formula	space group	system	theory	remark	result	experimental value
ZnMg5O6	C2/m, no. 12	-	r²SCAN	-	lattice constant a 15.46 Å; lattice constant b 2.977 Å; lattice constant c 5.154 Å	-
wurtzite GaN	P63mc	(10-10) surface, 8.4 Å film	PBE0@PBE	-	electron affinity 3.54 eV	electron affinity 4.06 eV ((10-10) face, scanning tunnelling spectroscopy in vacuum)
PtCo2Fe (010) surface	C2/m, no. 12	7.7 Å thick	DFT-LDA	-	mean distance to the nearest neighbour 2.396 Å; distance between the film's outermost nuclei 6.465 Å; shortest distance between two atoms 2.324 Å	-
Nb2YLaO8	P2, no. 3	-	r²SCAN	-	formation energy -3.49 eV/atom	-
rock-salt ScN	Fm-3m	(001) surface, 4.5 Å film	WC	-	electron affinity 2.94 eV	-
In2AgCdMg12	I4/mmm, no. 139	-	MACE-MPA-0 (machine-learned potential)	-	bulk modulus 39 GPa	-
Cu2ThGe2	-	(100)-oriented film, ca. 8 Å thick, in the ordered crystal's own setting, outermost Cu sites occupied by Au	GGA-PBEsol	-	computed band gap 0.00 eV	-
Fe3O4	F-43m	Al substituting for Fe (site 1 of 3), 1 in 12	GGA-PBE	doubtful: it includes the strain energy of another functional's geometry	substitution energy -4.31 eV	-
CuPt-ordered Ga0.5Al0.5As (11-20) surface	-	8.1 Å thick	HSEsol	-	computed band gap 1.72 eV	-
CoRe3	-	(10-10)-oriented film, thickness ≈ 9 Å	WC	-	density of states within about 0.2 eV of the Fermi level 0.855 states/eV per atom	-
WAs2	C2/m	(100) surface, 4.0 Å film	r²SCAN	doubtful: it includes the strain energy of another functional's geometry	surface energy 1.25 J/m2	-
NbTaC	P2/m, no. 10	-	WC	-	density of states within about 0.4 eV of the Fermi level 0.394 states/eV per atom	-
Hg3Sr2Ba	P-3m1, no. 164	-	SevenNet-l3i5 (machine-learned potential)	-	volume 34.4 Å³/atom	-
2H-Ag (0001) surface	-	9.7 Å thick	SCC-DFTB (tight binding)	-	surface energy 1.07 J/m2	Ag (Fm-3m): mean surface energy 1.14 J/m² (crystal-vapour)
Ni2Fe3	C2/m, no. 12	neutral missing Ni atom, Ni-rich case, periodic cell with 30 atoms	PET-OMat-S (machine-learned potential)	-	formation energy 1.81 eV	-
pyrite-type RuO2	-	neutral N in an interstitial position, supercell size: 24 atoms	GGA-PBEsol	-	density of states within about 0.4 eV of the Fermi level 0.487 states/eV per atom	-